Compound & Space group & System & Method & Remark & Result & expt. \\
\hline
PtNiSi2 & Pmn21 & - & PBE & - & enthalpy of formation -0.56 eV atom⁻¹ & - \\
gray tin (Sn) & - & - & PBE & - & atomic volume 36.8 Å3/atom & volume 34.19 Å³/atom (diffraction) \\
α-TiCl3 & - & Sn at the Ti position (Sn_Ti), dopant: Sn, 25% & rev-vdW-DF2 & - & near-Fermi-level density of states (DOS, window half-width ≈ 0.4 eV) 0.697 states/eV per atom; spin polarization near EF 58.75 %; net μ_spin per cell 1.999 Bohr magnetons; max. atomic spin moment ms 0.881 Bohr magnetons & - \\
Al2NP(11-20) slab & R3m & 7.0 Å thick layer & PBEsol & - & ionization potential 5.31 eV & - \\
B4 MgSe(11-20) slab & - & 8.4 Å thick layer & HSE06@PBE & - & electron affinity (EA) 3.11 eV & - \\
Pd & - & neutral H interstitial defect (H_i), 27-atom host supercell & PBE & doubtful & near-Fermi-level density of states (DOS, window half-width ≈ 0.4 eV) 1.473 states/eV per atom & - \\
ordered Mg0.25Zn0.75O & P3m1 & Y at the Mg position (Y_Mg), 1 out of 4 & PBEsol & - & ΔE_sub -0.59 eV & - \\
InAlNSb & P3m1 & (11-20) surface, 5.8 Å film & PBE & doubtful & near-Fermi-level density of states (DOS, window half-width ≈ 0.2 eV) 0.094 states/eV per atom & - \\